Crystal & Symmetry & System & Functional & Result & expt. \\
\hline
Hf2Au3Cu & - & (110) film, about 7 Å thick & PBEsol & lattice parameter a 4.902 Å; lattice parameter b 8.593 Å; mean nearest-neighbor separation 2.770 Å; geometric thickness (center to center of the outermost atoms) 4.998 Å & - \\
infinite-layer SrCuO$_2$ & P4/mmm & copper-site platinum (PtCu), 1/8 substitution & r2SCAN & lattice parameter a 3.927 Å; cell length c 3.450 Å; mean dopant-site bond length (CN = 4) 2.030 Å; change in average atomic volume 1.101 % & - \\
ScTe & P6$_3$/mmc & - & r2SCAN & lattice parameter a 4.136 Å; cell length c 13.77 Å & a = 4.097, c = 13.602 Å (293 K, diffraction) \\
GaN & - & gallium-site calcium (CaGa), 1/18 substitution & r2SCAN & lattice parameter a 3.220 Å; cell length c 5.235 Å; mean dopant-site bond length (CN = 4) 2.243 Å; change in average atomic volume 2.790 % & - \\
LaZnSbS & R-3m & P substituting for Sb, 1 in 8 & r2SCAN & lattice parameter a 4.578 Å; cell length c 35.07 Å; mean dopant-site bond length (CN = 4) 2.535 Å; change in average atomic volume -1.780 % & - \\
CoCu6 & R-3m & Ag substituting for Cu (site 1 of 3), 4.17% Ag & PBEsol & lattice parameter a 2.519 Å; cell length c 43.51 Å; mean dopant-site bond length (CN = 12) 2.561 Å; change in average atomic volume 1.927 % & - \\
EuF3 & Pnma & - & PBEsol & lattice parameter a 6.591 Å; lattice parameter b 6.993 Å; cell length c 4.356 Å & a = 6.623, b = 7.018, c = 4.396 Å (293 K, X-ray diffraction, on the paper's own axes) \\
Nb$_5$V$_2$CN$_6$ & P3m1 & nitrogen-site phosphorus ($\mathrm{P_{N}}$) (site 2 of 6), 16.7% P-doped & r2SCAN & lattice parameter a 2.957 Å; cell length c 20.27 Å; mean dopant-site bond length (CN = 6) 2.424 Å; change in average atomic volume 6.119 % & - \\